Calculations on Cu8In4Al4OTe15 (P1) with HSEsol yield a theoretical band gap E_g of 1.21 eV.
With a hydrogen-like model (on r2SCAN+rVV10's band mass), we obtain for a Li_i center in MgHgTe2 (R3m, rhombohedral) (remark: a hydrogen-like estimate) a donor transition level below the conduction band minimum of 0.01 eV and a deepest defect level measured from the nearest band edge of 0.01 eV.
Calculations on the (120) monoclinic ZnAs2 surface with DFT (r2SCAN) (remark: perhaps lowered by a distortion) yield a surface energy γ of 0.57 J m-2.
Calculations on Sr2SeS (R-3m, rhombohedral) with DFT (r2SCAN) yield a formation energy of -2.42 eV/atom.
Calculations on YMg7Ni16O32 (I-42m, tetragonal) with r2SCAN+U yield a theoretical band gap E_g of 0.00 eV.
Calculations on Hf2CoP (P21/m, monoclinic) with DFT (PBEsol) yield a density ρ of 11.82 g/cm³, an energy above the convex hull of competing phases of -13 meV per atom and a D(E_F) of 0.69 per eV per atom.
Calculations on stannite Cu2HgGeTe4 (I-42m) with DFT (r2SCAN) yield a magnetic moment per atom of 0.00 μ_B/atom.
Calculations on a Sc_Zr center in ferroelectric orthorhombic ZrO2 with r2SCAN, against HSE06's band edges yield a donor transition level below the conduction band minimum of 4.56 eV, a deepest defect level measured from the nearest band edge of 0.94 eV and an acceptor ionization energy of 0.94 eV.
Calculations on the (010) Cd2TeS surface (Cm, monoclinic) with r2SCAN+rVV10 yield a surface energy γ of 0.43 J m-2.
Calculations on Gd16Bi15SbO48 (R3, rhombohedral) with hybrid DFT (HSE06) yield a theoretical band gap E_g of 3.83 eV.
Calculations on VNi47Ge16 (I4/mmm, tetragonal) with DFT (PBEsol) yield a volume per atom of 11.0 Å³/atom.
Calculations on CaLaFeSnO6 (Pc, monoclinic) with hybrid DFT (HSE06) yield a theoretical minimum direct energy gap of 3.54 eV.
Calculations on Ca2VN3 (C2/c, monoclinic) with Slack's formula on r2SCAN's elastic constants yield a phonon thermal conductivity at T = 300 K (Slack model) of 5.5 W m⁻¹ K⁻¹.
With hybrid DFT (HSE06), we obtain for BS (P63/mmc) a theoretical band gap E_g of 2.60 eV. Experimentally, BS (rhombohedral (r-BS), R-3m) has an optical gap of 3.1 eV (powder, absorption onset at 400 nm, p-type, UV-vis absorption).
With DFT (r2SCAN), we obtain for the (111) AgPd5S8 surface (F-43m, cubic) a surface energy γ of 0.64 J m-2.
Calculations on wurtzite MgSe with r2SCAN+rVV10 yield a density ρ of 3.29 g/cm³, an energy above the convex hull of competing phases of 19 meV per atom and an E_coh of 3.71 eV/atom. In the lab, MgSe (phase not stated) shows a density of 4.21 g/cm³ and a cohesive energy of 662 kJ/mol, or 3.43 eV per atom (heats of formation).
Calculations on MgSO4·H2O (C2/c, monoclinic) with r2SCAN+rVV10 yield an incompressibility of 62 GPa. Experiment gives it a bulk modulus of 48.1 GPa (high-pressure XRD).
Calculations on ZnPdP2O7 (Imma, orthorhombic) with DFT (r2SCAN) yield a density ρ of 4.74 g/cm³, an energy above the convex hull of competing phases of 30 meV per atom and an E_coh of 4.82 eV/atom.
Calculations on the (20-21) LaMgNi8B2 surface (P6/mmm, hexagonal) (spin-unpolarized) with DFT (r2SCAN) yield a surface energy γ of 2.09 J m-2.
With DFT (r2SCAN), we obtain for La4PdSi3 (Pmm2, orthorhombic) a density ρ of 5.92 g/cm³, an energy above the convex hull of competing phases of 53 meV per atom, an E_coh of 5.01 eV/atom and a D(E_F) of 0.62 per eV per atom.
With DFT (r2SCAN), we obtain for the (311) Zr4Rh2N surface (Fd-3m, cubic) a surface energy γ of 2.11 J m-2.
With DFT (r2SCAN), we obtain for Ba4FePaO8 (Cmmm) a volume per atom of 17.0 Å³/atom.
With DFT (r2SCAN), we obtain for YGa3 (P63/mmc, hexagonal) a formation energy of -0.58 eV/atom.
With hybrid DFT (HSE06), we obtain for Ag2HgSnSe3S (Cm) a N_v*K* for holes (HSE06) of 0.8, a smallest principal hole effective mass (HSE06) of 0.52 m0, a largest eigenvalue of the HSE06 hole effective mass tensor of 1.02 m0, a minimum same-k energy spacing between the topmost valence band and the next near the valence band maximum in HSE06 of 0.05 eV, an assured valence-band Fermi surface complexity factor N_v*K* from HSE06 of 0.8 and an assured DOS mass m_d* for holes from HSE06 of 0.64 m0.